Calculated properties

| compound | symmetry | case | method | result | experiment |
|---|---|---|---|---|---|
| AlCuTe2 | P3m1 | biaxially strained by -1% in the (0001) plane | AM05 | lowest optical phonon frequency at Γ (imaginary shown as negative) 36.01 cm^-1 | - |
| HgZnS2 | P3m1 | -1.2% biaxial strain in the (0001) plane | PBEsol | lowest optical phonon frequency at Γ (imaginary shown as negative) 34.31 cm^-1 | - |
| 2H delafossite AlCuO2 | - | +2.4% biaxial strain in (0001), no Poisson relaxation | PBEsol+D3(BJ) | lowest optical phonon frequency at Γ (imaginary shown as negative) 74.94 cm^-1; average high-frequency dielectric constant 5.636 | unstrained AlCuO2 (R-3m): electronic permittivity = 3.6 (single crystal, along c, refractive index from interference fringes) |
| wurtzite ZnS | P63mc | +1.5% uniaxial strain along [1-100] | PBE | lowest optical phonon frequency at Γ (imaginary shown as negative) 67.36 cm^-1; average high-frequency dielectric constant 5.851; directionally averaged long-wavelength refractive index 2.419 | unstrained ZnS (phase not stated): electronic permittivity = 5.07 (300 K); unstrained ZnS (sphalerite, F-43m): refractive index = 2.37 (at 589 nm) |
| InBaAs | P3m1 | - | PBE | lowest optical phonon frequency at Γ (imaginary shown as negative) 87.18 cm^-1 | - |
| PtSnS2Se2 | P2/m | - | MACE-MPA-0+D3(BJ) (machine-learned potential) | lowest optical phonon frequency at Γ (imaginary shown as negative) 83.23 cm^-1 | - |
| Hg3S2Se | Cm | - | Stillinger-Weber (force field) | lowest optical phonon frequency at Γ (imaginary shown as negative) 47.97 cm^-1 | - |
| hexagonal Li3P | - | biaxially strained by +2% in the (0001) plane | r²SCAN | lowest optical phonon frequency at Γ (imaginary shown as negative) 126.7 cm^-1 | - |
| Ba2OI2 | Ibam | - | MACE-MPA-0 (machine-learned potential) | lowest optical phonon frequency at Γ (imaginary shown as negative) 46.10 cm^-1 | - |
| InSc2N3 | P4/mmm | ε_[001] = +1.5%, uniaxial | r²SCAN | lowest optical phonon frequency at Γ (imaginary shown as negative) 93.89 cm^-1 | - |
| GaTe | - | isolated sheet, -2.4% in-plane biaxial strain | LDA | lowest optical phonon frequency at Γ (imaginary shown as negative) 43.98 cm^-1 | - |
| TiSiC2 | P3m1 | - | PET-OMat-S+D3(BJ) (machine-learned potential) | lowest optical phonon frequency at Γ (imaginary shown as negative) 54.51 cm^-1 | - |
| cuprite-type Ag2O | - | - | SevenNet-l3i5 (machine-learned potential) | lowest optical phonon frequency at Γ (imaginary shown as negative) 42.98 cm^-1 | - |
| Ti2HfPb3O9 | P4mm | - | SevenNet-l3i5 (machine-learned potential) | lowest optical phonon frequency at Γ (imaginary shown as negative) 20.45 cm^-1 | - |
| WC-type NbN | P-6m2 | biaxially strained by +2% in the (0001) plane | optB88-vdW | lowest optical phonon frequency at Γ (imaginary shown as negative) 483.9 cm^-1 | - |
| NiHfSi | F-43m | biaxially strained by -1.5% in the (001) plane | PET-OMat-S (machine-learned potential) | lowest optical phonon frequency at Γ (imaginary shown as negative) 245.8 cm^-1 | - |
| rock salt HfC | - | biaxially strained by +1.5% in the (110) plane | PBE | lowest optical phonon frequency at Γ (imaginary shown as negative) 391.1 cm^-1 | - |
| ordered Si0.5Ge0.5 | P-3m1 | biaxially strained by +1.6% in the (11-20) plane | GFN1-xTB (tight binding) | lowest optical phonon frequency at Γ (imaginary shown as negative) 71.27 cm^-1 | - |
| Si | C2/m | +1.6% biaxial strain in (001), no Poisson relaxation | PBEsol | lowest optical phonon frequency at Γ (imaginary shown as negative) 84.98 cm^-1 | - |
| NbRuCoAl | P4mm | -0.8% biaxial strain in the (001) plane | PBEsol | lowest optical phonon frequency at Γ (imaginary shown as negative) 165.7 cm^-1 | - |
| half-Heusler SnNiHf | F-43m | - | PET-MAD-S 1.6 (machine-learned potential) | lowest optical phonon frequency at Γ (imaginary shown as negative) 169.4 cm^-1 | - |
| ordered GeSe0.8Te0.2 | C2/m | - | PET-OMat-S (machine-learned potential) | lowest optical phonon frequency at Γ (imaginary shown as negative) -102.9 cm^-1 | - |
| WSnTe8 | P422 | lattice fixed to that of TiWTe8 | PET-OMat-S (machine-learned potential) | lowest optical phonon frequency at Γ (imaginary shown as negative) -48.83 cm^-1 | - |
| L12 Fe3Pt | Pm-3m | at 9 GPa | MACE-MPA-0 (machine-learned potential) | lowest optical phonon frequency at Γ (imaginary shown as negative) 141.3 cm^-1 | - |
| 1T-SnSe2 | - | biaxially strained by -0.5% in the (0001) plane | LDA | lowest optical phonon frequency at Γ (imaginary shown as negative) 128.5 cm^-1 | - |
| LaLuGa2O6 | P4/mmm | - | MACE-MPA-0 (machine-learned potential) | lowest optical phonon frequency at Γ (imaginary shown as negative) -260.8 cm^-1 | - |
| CoTi3Si8 | Pm-3m | - | PET-OMat-S (machine-learned potential) | lowest optical phonon frequency at Γ (imaginary shown as negative) -74.38 cm^-1 | - |
| hexagonal CrSi2 | - | - | PBE | lowest optical phonon frequency at Γ (imaginary shown as negative) 201.8 cm^-1 | - |
| CdK2SiSe4 | I-4 | ε_[110] = +0.5%, uniaxial | PBE | lowest optical phonon frequency at Γ (imaginary shown as negative) 35.78 cm^-1 | - |
| ordered W0.4Mo0.6 | Fmmm | - | PET-OMAD-S (machine-learned potential) | lowest optical phonon frequency at Γ (imaginary shown as negative) 84.86 cm^-1 | - |
| α-Li3N | - | biaxially strained by +1% in the (0001) plane | PET-OMAD-S+D3(BJ) (machine-learned potential) | lowest optical phonon frequency at Γ (imaginary shown as negative) -73.24 cm^-1 | - |
| La4O4SSe | P2/m | - | PBE | lowest optical phonon frequency at Γ (imaginary shown as negative) 88.26 cm^-1 | - |